Computed values

SCAN run on trigonal HfZrSnSe6 (P3m1, trigonal), pressure: 1.5 GPa finished: density of states within about 0.2 eV of the Fermi level = 0.363 states/eV per atom
vdW-DF run on rhombohedral Mg4ZnSe5 (R-3m, rhombohedral) finished: volume = 21.8 Å³/atom
MACE-MPA-0 (machine-learned potential) run on orthorhombic Mo2Co3Al (Cmmm, orthorhombic) finished: shear modulus (Hill average) = 73.61 GPa, Young's modulus (Hill average) = 199.3 GPa, Poisson's ratio (Hill average) = 0.354, longitudinal speed of sound in a polycrystal = 6.127 km/s, transverse speed of sound in a polycrystal = 2.913 km/s, elastic Debye temperature = 419.0 K
WC run on tetragonal Ti2PtNiCu2Al2 (P-4m2, tetragonal) finished: density of states within about 0.2 eV of the Fermi level = 0.475 states/eV per atom
HSE run on hexagonal V4InC2As (P-6m2, hexagonal) (remark: without LO-TO splitting) finished: highest zone-center phonon frequency = 660 cm-1
SevenNet-0 (machine-learned potential) run on Gd2S3-type Y2O3 (Pnma, orthorhombic) finished: volume = 13.1 Å³/atom; vs observed: Y2O3 (Ia-3): volume 14.90 Å³/atom (295 K, diffraction)
r2SCAN+D3(BJ) run on triclinic C14H8Fe2N6O4S4 (P-1, triclinic) finished: net magnetic moment = 0.05 μB/atom
SCC-DFTB+LJ (tight binding) run on triclinic C16H11N3 (P-1, triclinic), pressure: 3 GPa (remark: doubtful) finished: hole mass (harmonic mean over directions) = 8.254 m_e
HSE run on hcp Al (P63/mmc, hexagonal), uniaxial strain ε = -1.6% along [0001] finished: density of states within about 0.2 eV of the Fermi level = 0.361 states/eV per atom, mean Fermi velocity = 16.98 10⁵ m/s
HSE run on orthorhombic Ni6Al5Ge (Cmmm, orthorhombic) finished: formation energy = -0.64 eV/atom
HSE12s run on trigonal Tl2LiMnH6 (P-3m1, trigonal), pressure: 4 GPa (remark: doubtful) finished: calculated band gap = 0.75 eV
HSE run on orthorhombic InB4P4Sb (Imm2, orthorhombic) finished: density of states within about 0.2 eV of the Fermi level = 0.030 states/eV per atom
GGA-PBEsol run on FePt2Ag (P4/mmm) finished: lowest optical phonon at the zone centre (negative if imaginary) = 79.50 cm⁻¹
HSE run on Sc6GeTe4S (C2/m) finished: formation energy = -1.37 eV/atom
GGA-PBEsol run on tetragonal BaAuZn2Ga (I4mm, tetragonal) finished: formation energy = -0.41 eV/atom
LDA run on Co4Pt5Cd (P4/mmm), on the lattice of Co4Pt5Zn (remark: doubtful) finished: magnetocrystalline anisotropy (positive for an easy axis) = 0.165 meV/atom, magnetocrystalline anisotropy per volume (positive for an easy axis) = 2.070 MJ/m³